Simulation summary

1. rhombohedral AgHF2 (space group R-3m, rhombohedral), constrained to the NaHF2 lattice: GW (G0W0@PBE) computed min. direct gap 4.268 eV
2. cubic ordered Al0.5In0.5Sb (space group F-43m, cubic): SevenNet-0 (machine-learned potential) energy relative to the P-4m2 ordering 3.591 meV/atom
3. Al2AsSb (space group R3m): PBEsol hole effective mass (harmonic mean over directions) 0.168 m₀
4. monoclinic MoW2Si6 (space group C2/m, monoclinic), uniaxial strain ∥ [001]: +2.4%, transverse dimensions constant: PBE average nearest-neighbor distance 2.607 angstrom, minimum distance from W to its nearest neighbors 2.637 angstrom, longest W–X distance (X = first-shell neighbor) 2.652 angstrom
5. rhombohedral W2Ta5C7 (space group R-3m, rhombohedral), at 5 gigapascals: r2SCAN D(E) averaged from about 0.4 eV below to about 0.4 eV above EF 0.340 states/eV per atom
6. monoclinic MnSe2O6 (space group P2_1/c, monoclinic): r2SCAN magnetic moment 0.33 Bohr magnetons per atom
7. hexagonal W6BaO18 (space group P6mm, hexagonal): PET-MAD-S 1.6 (machine-learned potential) cell volume per atom 14.3 Å³/atom
8. AlB3P4 (space group Pmm2): r2SCAN+D3(BJ) density ρ 2.122 g/cc, average nearest-neighbor distance 1.909 angstrom, unit-cell edge length a 3.340 angstrom, lattice constant b 7.207 angstrom, lattice constant c 5.961 angstrom, average P-site bond length (first coordination sphere) 1.911 angstrom
9. wilkmanite (Ni3Se4), under biaxial strain of +4.5% in the (010) plane, other dimensions fixed: LDA D(E) averaged from about 0.2 eV below to about 0.2 eV above EF 0.669 states/eV per atom
10. trigonal Nb2TiN3 (space group P-3m1, trigonal): PBEsol (remark: doubtful: it includes the strain energy of another functional's geometry) formation energy -1.64 eV/atom
11. monoclinic NbVSe4 (space group P2_1/c, monoclinic), nonmagnetic calculation: PBEsol D(E) averaged from about 0.4 eV below to about 0.4 eV above EF 0.795 states/eV per atom, total energy referenced to the ferromagnetically initialised calculation 78.72 meV per V atom
12. trigonal HfSiC2 (space group P3m1, trigonal): RPBE hole effective mass (harmonic mean over directions) 0.906 m₀
13. gamma-Si3N4, (001) in-plane biaxial strain of -1.6%: PBE+D3(BJ) computed bandgap 3.27 eV [lab value: unstrained Si3N4 (Fd-3m): band gap = 4.85 eV (powder, soft X-ray emission and absorption)]
14. orthorhombic FeCaPb2O4 (space group Pmmm, orthorhombic): PBEsol formation energy -1.33 eV/atom
15. cubic C (space group Fd-3m, cubic): optB88-vdW cell volume per atom 5.7 Å³/atom [lab value: volume = 5.67 Å³/atom (diffraction)]
16. B1 HfC, (001) in-plane biaxial strain of +2%: r2SCAN D(E) averaged from about 0.2 eV below to about 0.2 eV above EF 0.120 states/eV per atom, elastic strain energy 16.71 meV/atom, mean in-plane stress (negative in compression) 10.56 GPa
17. HfZrSe2Te2, sheet, +6% uniaxial strain along a shortest lattice vector, other dimensions held: PET-MAD-S 1.6 (machine-learned potential) elastic strain energy 25.18 meV/atom, uniaxial stress (tension positive) 2.892 N/m
18. Ti2WAl9 (space group P4/mmm), -1.6% uniaxial strain along [001]: PET-OMat-S (machine-learned potential) cell volume per atom 15.6 Å³/atom
19. KTaS3 (space group R3m): PBEsol formation energy -1.04 eV/atom
20. rhombohedral Pt3CaBaO8 (space group R3m, rhombohedral): revTPSS computed min. direct gap 0.816 eV
21. hexagonal PbSe (space group P6_3/mmc, hexagonal): PBE frequency of the lowest Γ-point optical mode (negative values denote imaginary frequencies) 10.58 cm-1
22. orthorhombic GeTiO4 (space group Cmmm, orthorhombic), constrained to the GeSiO4 lattice: HSE06 computed min. direct gap 3.259 eV
23. WS2, 2D form, both in-plane lattice constants changed by +1%: LAK vacuum work function 6.08 eV
24. beta-Zr2N2S: PBE elastic tensor component C33 255.2 GPa, elastic tensor component C44 77.56 GPa, Voigt-Reuss-Hill Poisson ratio ν_VRH 0.304, polycrystalline longitudinal elastic wave velocity vl 6.830 km/s, transverse acoustic velocity vT in polycrystalline form 3.626 km/s, ΘD (elastic) 493.8 K